{"compound": "LaAuSe2", "space_group": "No. 58", "system": "cell parameters taken from LaAuS2", "method": "TPSSh", "computed band gap [eV]": 1.85}
{"compound": "Cs2AgAuTe2", "space_group": "P-6m2", "system": "-1% uniaxial strain along [0001]", "method": "hybrid DFT (HSE06)", "computed band gap [eV]": 0.30}
{"compound": "Ca2WO5", "space_group": "No. 15", "method": "DFT (r2SCAN)", "computed band gap [eV]": 2.83}
{"compound": "GaAl7N8", "space_group": "Cmmm", "system": "+2% biaxial strain in the (001) plane, other dimensions held", "method": "DFT (PBEsol)", "computed band gap [eV]": 2.89}
{"compound": "In5PBi2Sb2", "space_group": "No. 160", "method": "HSE12s", "computed band gap [eV]": 0.00}
{"compound": "antiperovskite Ca3NSb", "system": "pressure: 1.5 GPa", "method": "GW (G₀W₀@PBE)", "computed band gap [eV]": 0.93}
{"compound": "ZnTe (zinc telluride)", "space_group": "No. 164", "method": "PBE0", "computed band gap [eV]": 2.33, "observed": "ZnTe (phase not stated): band gap = 2.26 eV (300 K, direct; zincblende and wurtzite not distinguished)"}
{"compound": "GaBNAs", "space_group": "No. 187", "system": "pressure: 0.5 GPa", "method": "HSE06+D3", "remark": "doubtful: two programs disagree under rev-vdW-DF2", "computed band gap [eV]": 0.47}
{"compound": "ZrPd2", "space_group": "No. 139", "method": "hybrid DFT (HSE06)", "computed band gap [eV]": 0.00}
{"compound": "zinc-blende magnesium telluride", "system": "[001] axis strained by +2.4%, remaining dimensions unchanged", "method": "mTASK", "computed band gap [eV]": 4.88, "observed": "unstrained MgTe (F-43m): band gap = 3.6 eV"}
{"compound": "hexagonal gallium phosphide", "system": "+3.6% biaxial (10-10) strain at constant perpendicular cell length", "method": "hybrid DFT (HSE06)", "computed band gap [eV]": 1.88, "observed": "GaP (wurtzite, P63mc): band gap = 2.13 eV (nanostructure, 4 K)"}
{"compound": "B5P2AsBi2", "space_group": "No. 5", "method": "hybrid DFT (HSE06)", "computed band gap [eV]": 1.48}
{"compound": "MnFe2Al3", "space_group": "No. 123", "system": "pressure: 8 GPa", "method": "WC", "computed band gap [eV]": 0.00}
{"compound": "TiZr2Zn3", "space_group": "No. 123", "method": "rev-vdW-DF2", "computed band gap [eV]": 0.00}
{"compound": "Sr6SnS8", "space_group": "No. 225", "method": "hybrid DFT (HSE06)", "computed band gap [eV]": 2.12}
{"compound": "CaMgTe2", "space_group": "No. 115", "method": "GW (G₀W₀@r²SCAN)", "computed band gap [eV]": 3.94}